Simulation summary

A two-dimensional crystal of HfSnSSe3 was studied in HISS (remark: doubtful), where its E_vac − E_CBM equals 5.3 eV.
the SrMgSn (001) surface in Pnma (8.7-Å-thick slab) was studied in HSE, where its ionization energy equals 2.6 eV.
tin in Pa-3 was studied in HSE, where its computed band-gap energy equals 0.0 eV. Experiment gives Sn (α) a band gap of 0.0 eV (0 K, direct).
Within GGA-PBEsol, MgSc2Sn in P4/mmm is found to have a density of electronic states g(E) within roughly 0.4 eV on either side of the Fermi level of 0.956 states/eV per atom.
Within HSE, the zirconium germanate (110) surface in I4_1/amd (11.9-Å-thick slab) is found to have an ionization energy of 8.9 eV.
Within GGA-PBEsol, the YCoSn (100) surface in Pnma (10.8-Å-thick slab) is found to have a workfunction of 4.3 eV.
Within GGA-PBEsol, the RhPd8 (100) surface in I4/mmm (8.2-Å-thick slab) is found to have a workfunction of 5.0 eV.
hexagonal perovskite Ba5Ta4O15 was studied in HSE, where its computed band-gap energy equals 4.6 eV. In experiments on Ba5Ta4O15 (P-3m1), the band gap is 3.98 eV (powder, UV-vis diffuse reflectance).